crystal & space group & system & functional & remark & result & experiment \\
\hline
ordered Mg$_{0.5}$Zn$_{0.5}$O & #123 & neutral Va$_{\mathrm{O}}$ (next to 2 Mg and 4 Zn), under +3% of biaxial strain in the (001) plane, 32-atom cell & PBEsol+D3 & - & theoretical largest eigenvalue gap in the neighborhood of the Fermi level 1.756 eV; theoretical HOMO-LUMO energy gap ΔE$_{HL}$ 1.756 eV & Mg0.5Zn0.5O (alloy, P63mc): band gap = 4.5 eV (film) \\
ordered Mo$_{0.5}$W$_{0.5}$O$_{3}$ & #99 & - & mBJ & - & theoretical largest eigenvalue gap in the neighborhood of the Fermi level 1.042 eV; theoretical HOMO-LUMO energy gap ΔE$_{HL}$ 1.042 eV & - \\
SnGe$_{2}$O$_{6}$ & #15 & Sb$_{\mathrm{Sn}}$, 1 in 4 & revPBE+D3 & - & theoretical largest eigenvalue gap in the neighborhood of the Fermi level 1.660 eV; theoretical HOMO-LUMO energy gap ΔE$_{HL}$ 0.000 eV & - \\
LiAlCo$_{4}$Se$_{8}$ & #216 & - & DFT-HSE06 & - & theoretical largest eigenvalue gap in the neighborhood of the Fermi level 1.185 eV; theoretical HOMO-LUMO energy gap ΔE$_{HL}$ 1.185 eV & - \\
ordered PtS$_{0.25}$Se$_{1.75}$ & - & Fe$_{\mathrm{Pt}}$ (site 1 of 3) in a sheet, 1 in 8 & DFT-PBEsol & - & theoretical largest eigenvalue gap in the neighborhood of the Fermi level 0.525 eV; theoretical HOMO-LUMO energy gap ΔE$_{HL}$ 0.064 eV & - \\
ordered Ge$_{1.5}$Si$_{1.5}$N$_{4}$ & #5 & neutral Ge$_{\mathrm{Si}}$ (site 2 of 2), 28-atom cell & DFT-PBEsol & - & theoretical largest eigenvalue gap in the neighborhood of the Fermi level 2.868 eV; theoretical HOMO-LUMO energy gap ΔE$_{HL}$ 2.868 eV & - \\
Pb$_{4}$SnS$_{2}$Te$_{3}$ & #12 & neutral S$_{\mathrm{Pb}}$ (next to 6 Te), 30-atom cell & HSE06@PBE & - & theoretical largest eigenvalue gap in the neighborhood of the Fermi level 0.516 eV; theoretical HOMO-LUMO energy gap ΔE$_{HL}$ 0.516 eV & - \\
Mg$_{2}$HgZn$_{3}$S$_{6}$ & #156 & Li$_{\mathrm{Zn}}$ (site 2 of 3), 1 in 9 & DFT-PBEsol & - & theoretical largest eigenvalue gap in the neighborhood of the Fermi level 1.326 eV; theoretical HOMO-LUMO energy gap ΔE$_{HL}$ 0.000 eV & - \\
chalcopyrite silver gallium selenide & - & - & DFT-r2SCAN & - & theoretical largest eigenvalue gap in the neighborhood of the Fermi level 0.842 eV; theoretical HOMO-LUMO energy gap ΔE$_{HL}$ 0.842 eV & band gap = 1.7 eV (optical absorption edge) \\
BAlAs$_{2}$ & #115 & - & HSE06+D3(BJ) & - & theoretical largest eigenvalue gap in the neighborhood of the Fermi level 1.340 eV; theoretical HOMO-LUMO energy gap ΔE$_{HL}$ 1.340 eV & - \\
ordered Mg$_{0.75}$Zn$_{0.25}$O & #25 & under +0.75% of biaxial strain in the (010) plane ({0001} on the underlying hexagonal axes) & PW91 & - & theoretical largest eigenvalue gap in the neighborhood of the Fermi level 1.952 eV; theoretical HOMO-LUMO energy gap ΔE$_{HL}$ 1.952 eV & - \\
B$_{3}$P$_{2}$N & #36 & C$_{\mathrm{P}}$, 1 in 16 & GFN1-xTB (tight binding) & - & theoretical largest eigenvalue gap in the neighborhood of the Fermi level 3.222 eV; theoretical HOMO-LUMO energy gap ΔE$_{HL}$ 0.000 eV & - \\
Ge5HfN8 & Pm & - & DFT-PBE & - & theoretical largest eigenvalue gap in the neighborhood of the Fermi level 1.530 eV; theoretical HOMO-LUMO energy gap ΔE$_{HL}$ 1.530 eV & - \\
lithium tantalate & #63 & - & DFT-HSE06 & - & theoretical largest eigenvalue gap in the neighborhood of the Fermi level 5.261 eV; theoretical HOMO-LUMO energy gap ΔE$_{HL}$ 5.261 eV & LiTaO3 (R3c): band gap = 4.53 eV (powder, diffuse reflectance) \\
aluminum nitride & #160 & Si$_{\mathrm{Al}}$, under +2.25% of biaxial strain in the (111) plane, 1 in 16 & DFT-PBEsol & - & theoretical largest eigenvalue gap in the neighborhood of the Fermi level 2.946 eV; theoretical HOMO-LUMO energy gap ΔE$_{HL}$ 0.000 eV & undoped AlN (P63mc): band gap = 6.0 eV (direct) \\
InScZnO$_{4}$ & #160 & Sn$_{\mathrm{In}}$, 1 in 4 & DFT-PBEsol & - & theoretical largest eigenvalue gap in the neighborhood of the Fermi level 1.509 eV; theoretical HOMO-LUMO energy gap ΔE$_{HL}$ 0.000 eV & - \\
Cd$_{3}$MgS$_{2}$Se$_{2}$ & #35 & - & DFT-PBEsol & - & theoretical largest eigenvalue gap in the neighborhood of the Fermi level 1.150 eV; theoretical HOMO-LUMO energy gap ΔE$_{HL}$ 1.150 eV & - \\
silicon & #166 & neutral Cu$_{\mathrm{i}}$, under +1% of biaxial strain in the (111) plane, 32-atom cell & DFT-PBE & - & theoretical largest eigenvalue gap in the neighborhood of the Fermi level 0.201 eV; theoretical HOMO-LUMO energy gap ΔE$_{HL}$ 0.000 eV & undoped Si (diamond, Fd-3m): band gap = 1.17 eV \\
ordered ZnSe$_{0.5}$Te$_{0.5}$ & #156 & - & DFT-HSE06 & - & theoretical largest eigenvalue gap in the neighborhood of the Fermi level 1.432 eV; theoretical HOMO-LUMO energy gap ΔE$_{HL}$ 1.432 eV & ZnSe0.5Te0.5 (alloy, F-43m): band gap = 2.12 eV \\
antimony selenoiodide & #62 & - & DFT-HSE06 & - & theoretical largest eigenvalue gap in the neighborhood of the Fermi level 1.918 eV; theoretical HOMO-LUMO energy gap ΔE$_{HL}$ 1.918 eV & band gap = 1.66 eV (indirect) \\
Cd$_{2}$HgZnTe$_{4}$ & #82 & Bi$_{\mathrm{Hg}}$, 1 in 4 & MS2 & - & theoretical largest eigenvalue gap in the neighborhood of the Fermi level 0.722 eV; theoretical HOMO-LUMO energy gap ΔE$_{HL}$ 0.000 eV & - \\
ordered MgS$_{0.5}$Se$_{0.5}$ & #160 & Sb$_{\mathrm{Mg}}$ (next to 3 S and 1 Se), 1 in 14 & DFT-HSE06 & doubtful & theoretical largest eigenvalue gap in the neighborhood of the Fermi level 1.272 eV & - \\
Sc2In3Al3N8 & Cmm2 & - & DFT-HSE06 & - & theoretical largest eigenvalue gap in the neighborhood of the Fermi level 2.642 eV; theoretical HOMO-LUMO energy gap ΔE$_{HL}$ 2.642 eV & - \\
ordered CdSe$_{0.2}$Te$_{0.8}$ & #8 & neutral Va$_{\mathrm{Cd}}$ (site 3 of 5), 30-atom cell & DFT-r2SCAN & - & theoretical largest eigenvalue gap in the neighborhood of the Fermi level 1.262 eV; theoretical HOMO-LUMO energy gap ΔE$_{HL}$ 0.000 eV & undoped CdSe0.2Te0.8 (alloy, F-43m): band gap = 1.43 eV (photoluminescence) \\
In3Ga2As5 & Cm & - & PBEsol0 & - & theoretical largest eigenvalue gap in the neighborhood of the Fermi level 0.303 eV; theoretical HOMO-LUMO energy gap ΔE$_{HL}$ 0.303 eV & - \\
gallium arsenide & #156 & P$_{\mathrm{As}}$, 1 in 18 & PBE0@PBE & - & theoretical largest eigenvalue gap in the neighborhood of the Fermi level 1.956 eV; theoretical HOMO-LUMO energy gap ΔE$_{HL}$ 1.956 eV & undoped GaAs (zincblende, F-43m): band gap = 1.42 eV (300 K, spectroscopic ellipsometry) \\
Ge4S2TeSe & Pm & - & DFT-HSE06 & - & theoretical largest eigenvalue gap in the neighborhood of the Fermi level 1.103 eV; theoretical HOMO-LUMO energy gap ΔE$_{HL}$ 1.103 eV & - \\
PbSb$_{2}$O$_{3}$S$_{3}$ & #8 & neutral Va$_{\mathrm{Sb}}$, 27-atom cell & DFT-r2SCAN & - & theoretical largest eigenvalue gap in the neighborhood of the Fermi level 0.770 eV; theoretical HOMO-LUMO energy gap ΔE$_{HL}$ 0.552 eV & - \\
Hf$_{2}$ZrS$_{6}$ & #164 & - & HSE06@PBE & - & theoretical largest eigenvalue gap in the neighborhood of the Fermi level 1.661 eV; theoretical HOMO-LUMO energy gap ΔE$_{HL}$ 1.661 eV & - \\
Al2CS & R3m & - & DFT-PBEsol & - & theoretical largest eigenvalue gap in the neighborhood of the Fermi level 0.763 eV; theoretical HOMO-LUMO energy gap ΔE$_{HL}$ 0.763 eV & - \\
ordered In$_{0.5}$Ga$_{0.5}$Se & - & neutral In$_{\mathrm{Ga}}$ in a sheet, 48-atom cell & HSE03 & - & theoretical largest eigenvalue gap in the neighborhood of the Fermi level 2.175 eV; theoretical HOMO-LUMO energy gap ΔE$_{HL}$ 2.175 eV & - \\
Ga2AlN3 & P3m1 & C substituting for N (site 1 of 6), 1 in 24 & revPBE & - & theoretical largest eigenvalue gap in the neighborhood of the Fermi level 2.373 eV; theoretical HOMO-LUMO energy gap ΔE$_{HL}$ 0.000 eV & Ga2AlN3 (alloy, P63mc): band gap = 4.09 eV (film, photoluminescence peak) \\